orthorhombic GeLi2S4Zn (Pmn21) by DFT (r2SCAN) -> harmonic average of the effective mass of holes over crystal directions 0.855 m₀
trigonal Se8Sn4Te2Ti (P3m1) by r2SCAN+rVV10 -> formation energy -0.51 eV per atom
tetragonal Ag2InSb (P4/mmm) by DFT (LDA) (remark: without LO-TO splitting) -> highest optical phonon frequency at Γ 156 cm⁻¹
orthorhombic CrMo5Ta6 (Immm), biaxially strained by -1.5% in the (010) plane by DFT (r2SCAN) -> volume 16.1 Å³ per atom
monoclinic AgPd5 (C2/m), biaxially strained by +1% in the (001) plane by DFT (PBEsol) -> density of states within about 0.2 eV of the Fermi energy 1.714 states/eV per atom, total energy per atom referenced to zero strain 2.816 meV atom⁻¹, avg. in-plane stress (+ = tension) 2.910 GPa
tetragonal Ga2LiPSe2 (I-4m2) by DFT (PBEsol) -> elastic stiffness coefficient c13 33.63 GPa, elastic stiffness coefficient c33 67.99 GPa, elastic stiffness coefficient c44 19.45 GPa, median optical transition energy 4.863 eV, Hill-averaged Poisson ratio 0.300, polycrystalline longitudinal sound velocity 4.364 km s⁻¹
tetragonal Ga8P7Sb (I-42m) by TPSS -> harmonic average of the effective mass of holes over crystal directions 0.206 m₀
orthorhombic CoTi5 (Cmmm) by DFT (r2SCAN) -> bulk elastic modulus 132 GPa
tetragonal AlCu2In5P4S4 (I-42m) by DFT (r2SCAN) -> harmonic average of the effective mass of holes over crystal directions 0.365 m₀
monoclinic CP2Ru2Sr2 (C2/m), cell parameters taken from Sr2Fe2CP2 by MS-B86bl -> density of states within about 0.2 eV of the Fermi energy 0.441 states/eV per atom
Li2CdSiS2Se2 (Cc) by vdW-DF-C09 -> harmonic average of the effective mass of holes over crystal directions 0.874 m₀
monoclinic Co6FeHf2 (C2/m), biaxially strained by +1% in the (010) plane by DFT (PBEsol) -> volume 12.4 Å³ per atom
tetragonal AgCdHgS4Si (I-4) by MACE-MPA-0 (machine-learned potential) (remark: doubtful: it relaxed to a cell whose proportions differ from the given one's by over 8%) -> volume 24.4 Å³ per atom
cubic silicon monoselenide (Fm-3m) by rev-vdW-DF2 -> volume 20.4 Å³ per atom
L12 trinickel aluminide by HSE12s -> density of states within about 0.2 eV of the Fermi energy 0.289 states/eV per atom, electron spin polarization in an energy window around EF -5.05 %, largest local magnetic moment (spin contribution) 0.690 μ_B; vs experimental value: ordered moment 0.075 μB (cubic Cu3Au type (L1_2), for Ni, magnetisation)
rhombohedral GaSbSeTe2 (R3m), at 1 gigapascals by rev-vdW-DF2 -> volume 27.3 Å³ per atom